PET-OMat-S (machine-learned potential) run on Mo4CoP (I422) finished: volume = 14.0 Å³ per atom
DFT-PBEsol run on In₄BiSb₃ (No. 107), at a pressure of 1.5 GPa finished: volume = 27.0 Å³ per atom
PET-OMAD-S (machine-learned potential) run on beta-Ga2O3 (C2/m), +1.5% biaxial strain in the (010) plane finished: volume = 10.8 Å³ per atom; vs experiment: unstrained Ga2O3 (C2/m): volume 10.44 Å³/atom (273 K, diffraction)
SevenNet-l3i5 (machine-learned potential) run on AgNi3Al4 (Cmmm) (remark: doubtful: it relaxed to a cell whose proportions differ from the given one's by over 8%) finished: volume = 13.1 Å³ per atom
MACE-MPA-0 (machine-learned potential) run on La₂W₄Pb₃SiC₂ (No. 107) finished: volume = 19.9 Å³ per atom
DFT-PBEsol run on MnPd5 (P4/mmm) (remark: not the ground state) finished: volume = 14.4 Å³ per atom
PET-OMAD-S (machine-learned potential) run on Sn3Ge3Pb2 (R3m) finished: volume = 31.7 Å³ per atom
DFT-PBEsol run on SrAgIn (No. 44) finished: volume = 26.5 Å³ per atom
PET-MAD-S 1.6 (machine-learned potential) run on Ba3RaPd2O6 (C2) finished: volume = 17.7 Å³ per atom
DFT-r2SCAN run on RuPtGeSi (No. 26) finished: volume = 14.8 Å³ per atom
PET-OMat-S (machine-learned potential) run on Ru₂NiAl₃ (No. 123) finished: volume = 13.1 Å³ per atom
DFT-PBEsol run on Ca₂Cu₄SeO₃ (No. 8) finished: volume = 13.7 Å³ per atom
DFT-PBEsol run on Sr₃AsBr₃ (No. 221) finished: volume = 33.8 Å³ per atom
PET-OMat-S (machine-learned potential) run on Cu₂Au₇ (No. 162) finished: volume = 16.8 Å³ per atom
SCAN+rVV10 run on SnSO (No. 18) finished: volume = 18.6 Å³ per atom
EAM (force field) run on Pd₃Al (No. 194) finished: volume = 15.3 Å³ per atom
DFT-r2SCAN run on FeSi (Pm-3m) finished: volume = 10.2 Å³ per atom
PET-OMAD-S (machine-learned potential) run on Zn₂GeSiBiSb₃ (No. 1) finished: volume = 28.2 Å³ per atom
DFT (LDA) run on gamma-FeSi₂, -0.5% (111) biaxial strain finished: volume = 12.4 Å³ per atom; vs experiment: unstrained FeSi2 (P4/mmm): volume 12.47 Å³/atom (diffraction)
DFT-HSE06 run on Sn3Pb3Si2 (P3m1) finished: volume = 33.0 Å³ per atom
PET-OMat-S+D3(BJ) (machine-learned potential) run on GeTe2 (Fdd2) finished: volume = 35.0 Å³ per atom
EAM (force field) run on W3Mo (Pm-3n) finished: volume = 16.6 Å³ per atom
DFT-PBEsol run on AlSb (No. 136) finished: volume = 30.9 Å³ per atom; vs experiment: AlSb (F-43m): volume 28.86 Å³/atom (diffraction)
DFT (LDA) run on Ba₂CdB₂O₆ (No. 12), uniaxial strain ∥ [010]: +2% finished: volume = 13.0 Å³ per atom